Simulation summary

| Crystal | Symmetry | System | Method | Result | experiment |
|---|---|---|---|---|---|
| hexagonal CaGaSn | P63/mmc | at 2 GPa | PBEsol | V/N 23.8 Å³/atom | - |
| orthorhombic CaF2 | Pnma | - | GLLB-SC | computed band gap 13.33 eV | CaF2 (Fm-3m): band gap = 12.0 eV |
| monoclinic In2SnBr4 | C2/m | - | PET-OMat-S (machine-learned potential) | V/N 40.1 Å³/atom | - |
| trigonal Mg3Cd3S4Se2 | P3m1 | +3% biaxial strain in the (0001) plane | r2SCAN | computed Eg^dir 1.936 eV | - |